We ran r2SCAN on Ga₂ScN₃ (No. 186) and found that its calculated largest spacing between adjacent energy levels near the Fermi level is 2.637 eV and its calculated energy gap between occupied and unoccupied states is 2.637 eV.
When N substituting for Se in ZrSnS3Se (P3m1) (1 in 4) is calculated with PBEsol0, the calculated largest spacing between adjacent energy levels near the Fermi level is 2.000 eV, the calculated energy gap between occupied and unoccupied states is 2.000 eV, the total magnetic moment per cell is 1 μ_B and the maximum local spin moment is 0.612 μ_B.
We ran optB88-vdW on phosphorus incorporated on the sulfur sublattice (site 4 of 4) in MgCd₂S₂Se (No. 156) (P doping level: 25%) and found that its calculated largest spacing between adjacent energy levels near the Fermi level is 0.382 eV and its calculated energy gap between occupied and unoccupied states is 0.000 eV.
When W₅S₄Se₂Te₄ (No. 8) is calculated with rev-vdW-DF2, the calculated largest spacing between adjacent energy levels near the Fermi level is 0.868 eV and the calculated energy gap between occupied and unoccupied states is 0.868 eV.
Experiment gives undoped SrTiO3 (cubic perovskite, Pm-3m) a band gap of 3.2 eV. We ran PBEsol on Bi substituting for Sr in cubic SrTiO3 (Pm-3m) (1 in 8) and found that its calculated largest spacing between adjacent energy levels near the Fermi level is 2.110 eV and its calculated energy gap between occupied and unoccupied states is 0.000 eV.
When a neutral aluminum antisite on the gallium site in GaAlSb₂ (No. 160) (28 atoms/cell) is calculated with PBE0, the calculated largest spacing between adjacent energy levels near the Fermi level is 1.893 eV and the calculated energy gap between occupied and unoccupied states is 1.893 eV.
When a neutral O interstitial in TiSiC2 (P3m1) (36-atom cell) is calculated with LDA, the calculated largest spacing between adjacent energy levels near the Fermi level is 0.955 eV and the calculated energy gap between occupied and unoccupied states is 0.955 eV.
In experiments on undoped LiZnP (half-Heusler, F-43m), the band gap is 2.04 eV. When a neutral lithium vacancy in Nowotny–Juza LiZnP (24 atoms/cell) is calculated with PBEsol, the calculated largest spacing between adjacent energy levels near the Fermi level is 1.224 eV and the calculated energy gap between occupied and unoccupied states is 0.000 eV.
As measured, undoped BaZr0.5Sn0.5O3 (alloy, Pm-3m) has a band gap of 4.2 eV (UV-vis diffuse reflectance at room temperature). When a neutral barium vacancy in Ba₂ZrSnO₆ (No. 123) (30 atoms/cell) is calculated with PBE0 (remark: doubtful: the k-mesh, or the interpolation on it, may be too coarse), the calculated largest spacing between adjacent energy levels near the Fermi level is 4.658 eV, the total magnetic moment per cell is 0.500 μ_B and the maximum local spin moment is 0.059 μ_B.
When a neutral O vacancy (4-fold site) in InAl3O6 (R3) (40-atom cell) is calculated with PBE+D3(BJ), the calculated largest spacing between adjacent energy levels near the Fermi level is 2.757 eV and the calculated energy gap between occupied and unoccupied states is 2.757 eV.
We ran r2SCAN on zinc incorporated on the boron sublattice in cristobalite-type BPO₄ (No. 82) (Zn doping level: 20%) and found that its calculated largest spacing between adjacent energy levels near the Fermi level is 6.873 eV and its calculated energy gap between occupied and unoccupied states is 0.167 eV.
We ran r2SCAN on a neutral silicon vacancy in SnSiO₄ (No. 65) (biaxially strained by +2% in the (001) plane (tetragonal {001}), cell of 24 atoms) and found that its calculated largest spacing between adjacent energy levels near the Fermi level is 2.131 eV and its calculated energy gap between occupied and unoccupied states is 0.000 eV.